* ZnVBr₄ (space group C2/m): rVV10 (remark: not the ground state) hole effective mass mh* harmonically averaged over directions 1.671 m₀, VRH shear modulus G 12.90 GPa, polycrystalline Young's modulus (Hill) 33.29 GPa, largest atomic spin magnetic moment 2.607 Bohr magnetons, Poisson's ratio (Voigt–Reuss–Hill average) 0.290
* GeO₂ (space group Ama2): DFT (r2SCAN) volume per atom 16.3 Å³/atom [measured: GeO2 (P42/mnm): volume = 9.26 Å³/atom (diffraction)]
* Mo₂Ti (space group Cmmm): DFT-PBEsol Debye temperature from elastic constants 332.9 K
* chalcopyrite CuBSe₂ (space group I-42d): DFT-PBEsol lowest zone-centre optic mode frequency (negative when imaginary) 73.02 cm⁻¹, orientation-averaged phonon thermal conductivity at 300 K 8.633 W/(m·K), lattice thermal conductivity perpendicular to the c axis at 300 K 8.419 W/(m·K), lattice thermal conductivity in the c direction at 300 K 9.062 W/(m·K), mean phonon thermal conductivity κph at 300 K, excluding phonon-isotope scattering 8.977 W/(m·K)
* BaSr3Cl4Br4 (space group I4mm): WC (remark: doubtful: it includes the strain energy of another functional's geometry) formation energy -2.43 eV per atom
* AlGaPBi (space group Cc): DFT-PBEsol bulk modulus K 61 GPa
* L12 Ni₃Ge, -0.8% uniaxial strain along [111]: DFT (r2SCAN) volume per atom 11.0 Å³/atom
* SnZr₂S₂Se₄ (space group P3m1), +2.4% uniaxial strain along [11-20]: r2SCAN+D3(BJ) (remark: without LO-TO splitting) highest Γ-point phonon frequency 321 cm⁻¹
* alpha-GeSe (space group Pnma), +1% uniaxial strain along [010], other dimensions held: DFT (LDA) E_strained − E_unstrained 0.706 meV per atom, longitudinal stress in uniaxial tension (+) or compression (−) 1.030 GPa
* GaAuBa₄ (space group P4/mmm): WC (remark: doubtful) density of states N(E) averaged over approximately EF ± 0.2 eV 0.968 states/eV per atom
* AuPdCa₂ (space group Fm-3m), -1% biaxial strain in the (110) plane: hybrid DFT (HSE06) lowest zone-centre optic mode frequency (negative when imaginary) 47.28 cm⁻¹
* AlTa₂TiC₂ (space group P6₃/mmc): rev-vdW-DF2 density of states N(E) averaged over approximately EF ± 0.4 eV 0.283 states/eV per atom
* BiLaLi₂Te₄ (space group P2/m): PET-MAD-S 1.6 (machine-learned potential) (remark: without LO-TO splitting) highest Γ-point phonon frequency 191 cm⁻¹
* C₂HgN₂S₂ (space group C2/m): HSE06+D3 (remark: without LO-TO splitting) highest Γ-point phonon frequency 2235 cm⁻¹ [measured: highest zone-centre phonon = 2112 cm⁻¹ (Raman spectroscopy)]
* AlCdNO (space group Pmc2₁): DFT-PBEsol formation energy -1.32 eV per atom
* Sn₂Pb₃S₂Se₃ (space group R3m): r2SCAN+rVV10 formation energy -0.60 eV per atom
* Pb₂MgGe₂S₅ (space group R3m), on the lattice of MgPb2Sn2S5: OFR2 calculated lowest direct bandgap 0.988 eV
* IrSr₂H₅ (space group I4mm): rSCAN calculated lowest direct bandgap 0.806 eV
* CoRh₄ (space group I4/m): MACE-MPA-0 (machine-learned potential) lowest zone-centre optic mode frequency (negative when imaginary) 139.5 cm⁻¹
* NiWTi₂ (space group Fm-3m), +0.5% uniaxial strain along [001]: DFT (r2SCAN) volume per atom 14.5 Å³/atom
* Al₂AgCuO₄ (space group P-6m2), 1 + 1 superlattice: LAK me* 0.81 m₀
* CaNb2O6 (space group C2/m), +0.5% biaxial strain in the (001) plane: hybrid DFT (HSE06) calculated lowest direct bandgap 5.346 eV, E_strained − E_unstrained 0.483 meV per atom, half-trace of the in-plane stress tensor (compression negative) 1.135 GPa
* Cu2AlSi (space group Fm-3m): r2SCAN+rVV10 (remark: doubtful) density of states N(E) averaged over approximately EF ± 0.2 eV 0.453 states/eV per atom, mean carrier speed at the Fermi energy 9.448 10⁵ m/s
* HgCd₅Se₄Te₂ (space group P3m1), +3% uniaxial strain along [11-20]: DFT (r2SCAN) lowest zone-centre optic mode frequency (negative when imaginary) 16.43 cm⁻¹
* Hf₃S₅Te (space group R3): rVV10 volume per atom 24.7 Å³/atom
* AlGa2P2Sb (space group Cm), -1% biaxial strain in the (100) plane: DFT-PBEsol E_strained − E_unstrained 2.237 meV per atom, half-trace of the in-plane stress tensor (compression negative) -1.575 GPa
* strontiofluorite (SrF₂), started as fluorite: DFT (r2SCAN) orientation-averaged phonon thermal conductivity at 300 K 10.07 W/(m·K), mean phonon thermal conductivity κph at 300 K, excluding phonon-isotope scattering 10.09 W/(m·K) [measured: thermal conductivity = 8 W/(m K) (single crystal)]
* TaIr (space group Pnma): DFT-PBEsol density of states N(E) averaged over approximately EF ± 0.2 eV 0.558 states/eV per atom, VRH shear modulus G 96.08 GPa, polycrystalline Young's modulus (Hill) 257.0 GPa, Poisson's ratio (Voigt–Reuss–Hill average) 0.337, polycrystalline longitudinal sound velocity 4.481 km s⁻¹, S-wave velocity of the polycrystalline material 2.220 km s⁻¹
* Ge₂Sn₅C (space group Pmm2): DFT-PBEsol lowest zone-centre optic mode frequency (negative when imaginary) 36.83 cm⁻¹
* Mg2SeCl2 (space group P-3m1): PET-OMAD-S+D3(BJ) (machine-learned potential) bulk modulus K 36 GPa
* Ga₅PBi₂Sb₂ (space group R3m): MACE-MPA-0 (machine-learned potential) lowest zone-centre optic mode frequency (negative when imaginary) 25.70 cm⁻¹
* SbGa₃P₃As (space group R3m): DFT (r2SCAN) mass density 4.481 g/cc, nearest-neighbor distance averaged over all atoms 2.418 Å, length of lattice vector a 3.874 Å, cell length c 42.67 Å, average distance from the Sb site to its 4 nearest neighbors 2.816 Å